compound	space group	system	experiment	method	result
tetragonal zirconium(II) hydride	-	-	-	LDA	DOS within ~0.2 eV of EF 0.192 states/eV per atom; average electron speed at the Fermi level 4.573 10⁵ m/s; polarization-averaged intraband plasma energy 3.769 eV; free-carrier plasma energy in the ab plane 3.708 eV; Drude plasma energy ħω_p along the c axis 3.890 eV; ρ0λ averaged over transport directions 19.58 10⁻¹⁶ Ω m²
C54 titanium disilicide	Fddd	-	-	WC	DOS within ~0.2 eV of EF 0.368 states/eV per atom
fcc aluminium	-	pressurized to 5 GPa	Al (Fm-3m) at ambient pressure: plasma energy = 15.3 eV (Drude fit to optical data), product of resistivity and mean free path = 7.6 10⁻¹⁶ Ω m² (single crystal, by Fuchs' model, residual resistivity against thickness)	PBE+D4	DOS within ~0.2 eV of EF 0.368 states/eV per atom; average electron speed at the Fermi level 14.69 10⁵ m/s; polarization-averaged intraband plasma energy 12.38 eV; ρ0λ averaged over transport directions 5.054 10⁻¹⁶ Ω m²
TiRuNiAl	P4mm	-	-	PBE	DOS within ~0.2 eV of EF 0.391 states/eV per atom; average electron speed at the Fermi level 3.551 10⁵ m/s